When TaNbC2 (space group No. 164) (under 16 GPa) is calculated with DFT-r2SCAN, the a-axis lattice constant is 3.623 Å, the unit-cell parameter c is 8.727 Å, the density is 9.969 g/cm^3, the average nearest-neighbor distance ⟨dNN⟩ is 2.092 Å, the shortest C nearest-neighbour distance is 2.092 Å and the longest C bond length in the first coordination shell is 2.194 Å.
We ran DFT-PBEsol on Mg4ZnTe5 (space group No. 160) and found that its C13 is 26.34 GPa, its C33 is 65.65 GPa, its C44 is 10.76 GPa, its polycrystalline Poisson's ratio ν (Hill average) is 0.347, its aggregate compressional wave velocity VP is 3.686 km/s and its polycrystalline shear wave velocity is 1.782 km/s.
Experimentally, CaO (halite, Fm-3m) has a density of 3.35 g/cm³ (calculated from molar volume). We ran DFT-r2SCAN on CaO (space group Pm-3m) and found that its a-axis lattice constant is 2.903 Å, its density is 3.807 g/cm^3 and its average nearest-neighbor distance ⟨dNN⟩ is 2.514 Å.
We ran r²SCAN+rVV10 on VTi2Si3C6 (space group No. 156) and found that its theoretical band gap is 0.00 eV.
We ran DFT-PBEsol on TaTiMoPd (space group P4mm) (+1.5% shear strain between [100] and [001]) and found that its theoretical band gap is 0.00 eV.
We ran PET-OMAD-S (machine-learned potential) on PbMg2Cl6 (space group P-31m) (+1.12% shear strain between [1-100] and [11-20]) and found that its strain energy per atom is 0.146 meV atom⁻¹ and its shear stress is 0.171 GPa.
In experiments on unstrained Cu2ZnSiS4 (orthorhombic, wurtzite-derived, Pmn21), the band gap is 2.94 eV. When wurtz-stannite copper zinc silicon sulfide (uniaxial strain ∥ [001]: +1.5%, transverse dimensions constant) is calculated with DFT-HSE06, the theoretical band gap is 2.64 eV.
When Ga5Al3PSb7 (space group Pmm2) is calculated with DFT (LDA), the theoretical minimum direct band gap is 0.411 eV.
We ran DFT-r2SCAN on MnCo2InN (space group No. 123) (uniaxial strain ∥ [001]: +1.6%) and found that its average DOS within approximately ±0.2 eV of the Fermi level is 0.468 states/eV per atom, its spin polarisation in the vicinity of the Fermi level is -53.63 % and its highest spin moment of any atom is 3.365 Bohr magnetons.
We ran SevenNet-l3i5 (machine-learned potential) on La3Ni2 (space group No. 139) and found that its cell volume per atom is 25.4 Å³/atom.
We ran DFT-r2SCAN on Ni7AuIn4 (space group P-6m2) and found that its cell volume per atom is 14.5 Å³/atom.
When LuHBrI (space group No. 164) is calculated with r²SCAN+D3(BJ), the conduction-band effective mass is 0.74 m0.
We ran MACE-MPA-0 (machine-learned potential) on BaPd2Sb2 (space group No. 139) and found that its E_f is -0.78 eV per atom.
We ran DFT-r2SCAN on FePtSe4 (space group No. 14) (lattice parameters set to FeNiSe4 values) and found that its K0 is 147 GPa.
We ran DFT-r2SCAN on Hf3PbO (space group Cmcm) (-1% biaxial strain in the (010) plane) and found that its cell volume per atom is 17.9 Å³/atom.
When In4AlN4Sb (space group No. 160) is calculated with PET-MAD-S 1.6 (machine-learned potential), the wavenumber of the lowest-lying optical phonon at the Brillouin zone centre (negative if imaginary) is 21.42 cm^-1.
When VCr4Mo2 (space group No. 166) is calculated with MACE-MPA-0 (machine-learned potential), the cell volume per atom is 13.3 Å³/atom.
When Nb2W2CN2 (space group No. 44) (lattice parameters set to Nb2Cr2CN2 values) is calculated with DFT-r2SCAN, the theoretical band gap is 0.00 eV.
When PdAg (space group No. 59) is calculated with MACE-MPA-0 (machine-learned potential), the cell volume per atom is 16.6 Å³/atom.
We ran DFT-r2SCAN on Mg2HgS2Te (space group No. 36) and found that its cell volume per atom is 26.7 Å³/atom.
Measurements on Al0.6Ga0.4N (alloy, wurtzite, P63mc) find a band gap of 4.72 eV (film, 295 K, optical transmission). When Ga2Al3N5 (space group No. 12) is calculated with evGW0@r²SCAN, the theoretical minimum direct band gap is 4.575 eV.
We ran HSE12s on Ti2Co3Al (space group No. 123) (-2.25% isotropic strain within the (001) plane) (remark: doubtful) and found that its net magnetization is 0.46 μ_B/atom.
When ScPtAuCu (space group No. 47) (ε_biax = +2.25% in the (001) plane, all other strains zero) is calculated with DFT-PBEsol, the average DOS within approximately ±0.2 eV of the Fermi level is 0.634 states/eV per atom, the average band velocity magnitude at EF is 4.018 10⁵ m/s, the strain energy per atom is 14.57 meV atom⁻¹ and the average in-plane normal stress (+ tensile, − compressive) is 7.160 GPa.
When BaSr2Hg4 (space group No. 71) (-4.5% isotropic strain within the (001) plane) is calculated with DFT-HSE06, the average DOS within approximately ±0.2 eV of the Fermi level is 0.588 states/eV per atom, the strain energy per atom is 14.71 meV atom⁻¹ and the average in-plane normal stress (+ tensile, − compressive) is -1.723 GPa.